Simulation summary

Ni3Co2Cu [P-3m1] / MS1 / magnetic moment 0.9 μB per atom
Li3LuSc2Te6 [P-31m] / PBEsol (remark: doubtful) / ⟨ε_∞⟩ 11.61 / mean long-wavelength refractive index 3.407
RuSn2 [I4/mcm] / r2SCAN / D(E) averaged from about 0.4 eV below to about 0.4 eV above E_F 0.596 states/eV per atom
SnPtS2TeSe [C2/m], +2.4% uniaxial strain along [010], other dimensions held / rVV10 / ΔE vs. the undeformed cell 4.949 meV atom⁻¹ / stress along the uniaxial loading direction (positive for tension) 2.627 GPa
Al6SbAsTe4 [C2/m] / BEEF-vdW / D(E) averaged from about 0.4 eV below to about 0.4 eV above E_F 0.287 states/eV per atom / mixing energy relative to Al3SbTe2 and Al3AsTe2 in the Immm structure 1.902 meV atom⁻¹
Br [I4/m] / rVV10 / volume 35 Å³ per atom [observed: Br (Cmce): volume = 32.25 Å³/atom (80 K, diffraction)]
V2NbRu [P4/mmm] / PET-OMAD-S (machine-learned potential) / volume 14 Å³ per atom
LaPdZnGe2 [I-4m2], +2% biaxial strain in the (110) plane / HSE06 / D(E) averaged from about 0.2 eV below to about 0.2 eV above E_F 0.190 states/eV per atom / ΔE vs. the undeformed cell 8.083 meV atom⁻¹ / direction-averaged in-plane stress σ_ip (positive for tension) 3.320 GPa